Computed values

Formula	Space group	Case	Method	Remark	Result	lab value
In2NAs(11-20) surface	R3m	5.8-Å-thick slab	SevenNet-0 (machine-learned potential)	-	surface energy 0.34 J/m^2	-
gallium antimonide (GaSb)	-	thin (110)-oriented layer, roughly 9 Å in thickness, outermost Sb sites occupied by P	DFT-HSE06	-	electron affinity χ 4.15 eV	-
lutetium gallium oxide (LuGaO3)	C2/m	-	DFT-PBEsol	-	average volume per atom 12.9 Å³ per atom	-
intermetallic Fe4Co(10-11) surface	R-3m	8.3-Å-thick slab	DFT-PBEsol	doubtful	theoretical energy gap 0.00 eV	-
pyrite CuS2(001) surface	-	11.4-Å-thick slab	DFT-PBEsol	-	electronic DOS in a window of about ±0.2 eV centered on the Fermi energy 0.447 states/eV per atom	-
magnesium beryllium oxide (MgBeO2)	P3m1	(11-20) surface, 7.5-Å-thick slab	DFT-PBEsol	-	electron affinity χ 1.88 eV	-
calcium zirconium oxide (CaZrO3)	P3m1	-	DFT-PBEsol	doubtful	electron band mass 1.25 m₀	-
δ′-Ti2N	I41/amd	neutral O interstitial, 30-atom cell	DFT-PBE	-	electronic DOS in a window of about ±0.4 eV centered on the Fermi energy 0.479 states/eV per atom	-
YLaSb2Te2	P4mm	neutral vacant Sb site, 24 atoms per supercell, pure elements as reference	DFT-PBEsol	doubtful	formation enthalpy 1.28 eV	-
Si3N4	-	thin (0001)-oriented layer, roughly 7 Å in thickness, outermost N sites occupied by As	HSE06@PBE	-	theoretical minimum direct energy gap 2.074 eV	-
TaMoSe3Te	P3m1	neutral Te antisite on the Se site (site 3 of 3), 24 atoms/cell	DFT (LDA)	doubtful	electronic DOS in a window of about ±0.4 eV centered on the Fermi energy 0.426 states/eV per atom	-
Pd3Ni3GeSi2	P-6	-	DFT-r2SCAN	-	electronic DOS in a window of about ±0.4 eV centered on the Fermi energy 0.238 states/eV per atom	-
intermetallic PtCu2Al2	C2/m	-	PET-OMat-S (machine-learned potential)	-	lowest zone-center optical phonon frequency (negative if imaginary) 96.98 cm-1	-
Be4TeO7	F-43m	neutral H interstitial defect, 48 atoms/cell	DFT-PBEsol	-	largest displacement of a host atom 0.267 Å	-
In3P2As	Cm	neutral vacant In site (next to 2 As and 2 P), 30 atoms per supercell, pure elements as reference	DFT-PBE	doubtful	formation enthalpy 3.61 eV	-
MnP-type PtGe	Pnma	-	DFT-PBE	-	average volume per atom 17.0 Å³ per atom	volume = 16.14 Å³/atom (diffraction)